First-principles data

Bi4Se3Te3 (P2/m, no. 10), freestanding sheet, layer count 1 / PET-OMat-S (machine-learned potential) (remark: doubtful: it includes the strain energy of another functional's geometry) / formation energy -0.30 eV per atom
HfSiO4 (P21) / MACE-MPA-0 (machine-learned potential) / formation energy -3.17 eV per atom; vs lab value: HfSiO4 (I41/amd): formation enthalpy -3.542 eV/atom (powder, 298 K, drop solution calorimetry)
orthorhombic strontium stannate (Pnma, no. 62) / GGA-PBEsol (remark: doubtful: it includes the strain energy of another functional's geometry) / formation energy -2.32 eV per atom
MoSnSi (P3212, no. 153) / r2SCAN meta-GGA / formation energy 0.07 eV per atom
Sr4Li4Al3Sn (P3m1, no. 156) / SevenNet-l3i5 (machine-learned potential) / formation energy -0.18 eV per atom
HfMoFe2Sb2 (R3m, no. 160) / GGA-PBEsol / formation energy -0.34 eV per atom
Rb2KAsCl5F (I4mm, no. 107) / r2SCAN meta-GGA / formation energy -1.83 eV per atom
Co3Pt2Ni3 (Pmmm, no. 47) / GGA-PBEsol / formation energy -0.06 eV per atom